First-principles data

Task: estimate the DFT (r2SCAN) result for lanthanum cobalt oxide (space group Pnma, #62).
Answer: mean atomic volume 11 A^3/atom
In experiments on LaCoO3 (Pm-3m), the volume is 11.15 Å³/atom (diffraction).

Q: What does r²SCAN+rVV10 give for Rh<sub>4</sub>Pd<sub>2</sub>Hg<sub>7</sub>Pb<sub>5</sub> (space group Cm, #8)?
A: The crystal density is 13.39 g/cm3, the cohesion energy is 3.05 eV atom⁻¹ and the D(E<sub>F</sub>) is 0.41 per eV per atom.

Task: estimate the r²SCAN+rVV10 result for NiB2O4 (space group C2/c).
Answer: K<sub>0</sub> 223 GPa

Task: estimate the hybrid DFT (HSE06) result for disilver trioxide (space group Fdd2, #43) (non-spin-polarized).
Answer: ΔH<sub>f</sub> 0.3 eV atom⁻¹
Experiment gives Ag2O3 (Fdd2) a formation enthalpy of 33.9 kJ/mol (298 K).

Q: What does DFT (PBE) give for Rb<sub>2</sub>MgPb<sub>4</sub> (space group Cmc2<sub>1</sub>, #36)?
A: The ΔH<sub>f</sub> is -0.1 eV atom⁻¹.

Task: estimate the hybrid DFT (HSE06) result for Li<sub>2</sub>ZrWN<sub>4</sub> (space group I-4, #82).
Answer: theoretical lowest direct bandgap 3.53 eV

Task: estimate the r²SCAN+rVV10 result for Th6Tl2C (space group Fm-3m).
Answer: mean atomic volume 28 A^3/atom

Q: What does DFT (r2SCAN) give for Sc<sub>6</sub>Be<sub>16</sub>Ge<sub>7</sub> (space group Fm-3m, #225)?
A: The mean atomic volume is 13 A^3/atom.

Task: estimate the DFT (r2SCAN) result for ScPt<sub>2</sub>Ga (space group Cmcm, #63).
Answer: mean atomic volume 17 A^3/atom

Task: estimate the hybrid DFT (HSE06) result for BaTiWN<sub>4</sub> (space group I-4, #82).
Answer: ΔH<sub>f</sub> -1.0 eV atom⁻¹

Task: estimate the hybrid DFT (HSE06) result for antimony sulfochloride (space group Pnma, #62).
Answer: theoretical E<sub>g</sub> 2.3 eV

Task: estimate the DFT (r2SCAN) result for Ba2Be2HfO6 (space group R-3m).
Answer: r2SCAN high-frequency relative permittivity 3.72

Q: What does DFT (r2SCAN) give for barium titanium oxide (space group P2<sub>1</sub>/c, #14)?
A: The ΔH<sub>f</sub> is -3.4 eV atom⁻¹.
As measured, BaTiO3 (P4mm) has a formation enthalpy of -397.6 kcal/mol (298 K).

Task: estimate the DFT (PBE) result for Li<sub>5</sub>CuO<sub>2</sub>(O<sub>2</sub>)<sub>2</sub> (space group C2/m, #12).
Answer: ΔH<sub>f</sub> -1.3 eV atom⁻¹

Task: estimate the HSE06+D3 result for Ag<sub>2</sub>HgSiSe<sub>4</sub> (space group I-42m, #121).
Answer: theoretical lowest direct bandgap 1.10 eV, crystal density 6.38 g/cm3 and E<sub>hull</sub> (compound itself excluded from the hull) 26 meV per atom

Task: estimate the hybrid DFT (HSE06) result for CuGeSeI (space group P3m1).
Answer: theoretical lowest direct bandgap 1.12 eV

Task: estimate the DFT (r2SCAN) result for NiRh<sub>2</sub> (space group Immm, #71).
Answer: mean atomic volume 13 A^3/atom

Q: What does r²SCAN+U+rVV10 give for Zn3MnO4 (space group Pmc21)?
A: The stabilisation energy of spiral magnetic order with respect to the lowest-energy collinear order is 0.0 meV per magnetic atom, the angular deviation δθ from collinearity for the nearest twisted spin pair in the magnetic spiral is 0.00 degrees and the spin-spiral twist rate q is 0 ° per nm.

Q: What does DFT (r2SCAN) give for hexagonal Laves phase HfAl<sub>2</sub>?
A: The shear modulus G is 101 GPa and the Young's modulus is 240 GPa.

Task: estimate the DFT (PBE) result for Ir<sub>3</sub>Al<sub>3</sub>Si<sub>4</sub> (space group Im-3m, #229).
Answer: crystal density 8.19 g/cm3, cohesion energy 5.69 eV atom⁻¹ and D(E<sub>F</sub>) 0.36 per eV per atom

Task: estimate the DFT (r2SCAN) result for TiBeSi (space group P-6m2, #187).
Answer: shear modulus G 110 GPa and Young's modulus 262 GPa

Q: What does DFT (r2SCAN) give for ordered Na<sub>1.5</sub>Li<sub>0.5</sub>O (space group Ibam, #72)?
A: The mean atomic volume is 13 A^3/atom.

Q: What does DFT (r2SCAN) give for Tl<sub>3</sub>ReO<sub>5</sub> (space group R-3, #148)?
A: The mean atomic volume is 26 A^3/atom.

Q: What does DFT (r2SCAN) give for KAs4O6Br (space group P6/mmm)?
A: The r2SCAN high-frequency relative permittivity is 3.75.

Q: What does HSEsol give for PtSi<sub>2</sub>P<sub>2</sub> (space group P2<sub>1</sub>/c, #14)?
A: The net magnetic moment μ is 0.0 Bohr magnetons per atom.

Task: estimate the DFT (r2SCAN) result for Y<sub>2</sub>Co<sub>15</sub>Al<sub>2</sub> (space group R-3m, #166).
Answer: crystal density 7.58 g/cm3, E<sub>hull</sub> (compound itself excluded from the hull) 44 meV per atom, cohesion energy 4.68 eV atom⁻¹ and D(E<sub>F</sub>) 0.67 per eV per atom

Q: What does r²SCAN+U give for Ba<sub>4</sub>Co<sub>3</sub>O<sub>9</sub> (space group Imm2, #44)?
A: The ΔH<sub>f</sub> is -2.1 eV atom⁻¹.

Q: What does DFT (PBE) give for CoOs<sub>2</sub>Be<sub>3</sub> (space group P6<sub>3</sub>/mmc, #194)?
A: The ΔH<sub>f</sub> is -0.3 eV atom⁻¹.

Q: What does DFT (r2SCAN) give for ThHfN<sub>3</sub> (space group Pbam, #55)?
A: The crystal density is 10.51 g/cm3, the E<sub>hull</sub> (compound itself excluded from the hull) is 89 meV per atom and the cohesion energy is 7.01 eV atom⁻¹.

Task: estimate the DFT (r2SCAN) result for FePd<sub>3</sub> (space group I4/mmm, #139).
Answer: mean atomic volume 14 A^3/atom

Task: estimate the r²SCAN+U+rVV10 result for Rb<sub>2</sub>CuFeCl<sub>6</sub> (space group C2/m, #12) (remark: the magnetic order is undecided).
Answer: net magnetic moment μ 0.0 Bohr magnetons per atom

Q: What does DFT (r2SCAN) give for ThIr<sub>3</sub>Si<sub>2</sub> (space group P6/mmm, #191)?
A: The ΔH<sub>f</sub> is -0.9 eV atom⁻¹.